Formula & Symmetry & Case & Method & Result & lab value \\
\hline
Li$_{2}$TaNbO$_{4}$ & Pmma, No. 51 & - & r2SCAN meta-GGA & density 7.69 g/cm³; signed distance to the hull of all other phases (positive above) -3 meV/atom; cohesive energy (E$_{coh}$) 6.19 eV/atom & - \\
Ga$_{7}$Hf$_{8}$N$_{8}$S$_{2}$Cl$_{4}$ & P-3, No. 147 & wavelength: 633, thickness: 10 & r2SCAN+rVV10, from the optical spectrum & free-carrier plasma energy 5.08 eV & - \\
Sr$_{2}$LaNbN$_{4}$ & P-42$_{1}$c, No. 114 & - & r2SCAN with independent particles and HSE06's gap, where absorption reaches 1 per μm & threshold energy hν for an absorption coefficient of 1 per micron 2.83 eV & - \\
CuAu$_{3}$Ga$_{2}$Al$_{2}$Te$_{8}$ & P-4, No. 81 & - & AMSET without the carriers' screening of phonons (r2SCAN's bands fitted to HSE06's, with spin-orbit coupling) & relative contribution of polar optical phonons to hole scattering in the pure crystal at 600 K 96 %; thermoelectric power factor (PF) anisotropy ratio, best/worst axis, with hole doping optimized for the best axis (AMSET, T = 600 K) 1.2; doping-optimised p-type AMSET power factor along the most favourable axis at 600 K 17.6 μW/(cm K²); hole conductivity σ$_{p}$ from AMSET (10¹⁹ holes/cm³, 600 K) 70 S/cm; hole drift mobility μ computed using AMSET at a carrier density of 10¹⁹ cm⁻³ and 600 K 44 cm²/Vs & - \\
Be$_{3}$Sn$_{2}$P$_{4}$Se & P222, No. 16 & - & DD-r2SCANH with spin-orbit coupling & theoretical band gap E$_{g}$ 2.11 eV & - \\
MgSnO$_{2}$F$_{2}$ & Pmma, No. 51 & element: Sn & PBEsol, harmonic & PBEsol rms displacement of Sn along one axis at 298 K 0.06 Å & - \\
Sr$_{3}$PtAs$_{2}$ & R-3c, No. 167 & - & HSE06 hybrid DFT & theoretical band gap E$_{g}$ 1.86 eV & - \\
Al$_{2}$BiSb & I-42d, No. 122 & - & r2SCAN+rVV10 & V/N 30.5 A^3/atom & - \\
Cu2ZnSiSe2S2 & C2 & - & strained cells' levels (r2SCAN, without spin-orbit coupling) & CBM deformation potential E$_{def}$ 6.6 eV & - \\
YB$_{12}$ (yttrium dodecaboride) & Fm-3m, No. 225 & - & r2SCAN meta-GGA & V/N 8.1 A^3/atom & volume 8.11 Å³/atom (diffraction) \\
SrGe$_{2}$O$_{5}$ & C2/c, No. 15 & - & r2SCAN meta-GGA & V/N 12.0 A^3/atom & - \\
ZnPtO$_{2}$ & P4$_{2}$/mmc, No. 131 & temperature: 300 & Boltzmann equation in PET-MAD, on a structure that the potential relaxed and DFT didn't & fractional contribution of the wave-like channel to κ$_{ph}$ at T = 300 K from the BTE using a machine-learning potential (MLP) 0.74 %; fraction of the scattering of heat-carrying phonons arising from four-phonon (4ph) processes at 300 K in a Boltzmann transport calculation with a machine learning interatomic potential (MLIP) 8.5 %; thermal-conductivity-weighted median phonon mean free path at 300 K from the BTE with a machine-learning interatomic potential 62.8 nm; κ$_{L}$ along a at 300 K (MLIP, BTE) 37.59 W/(m K); lattice thermal conductivity κ$_{b}$ at 300 K from BTE calculations with an ML potential 37.59 W/(m K); κ$_{L}$ along c at 300 K (MLIP-BTE) 15.47 W/(m K) & - \\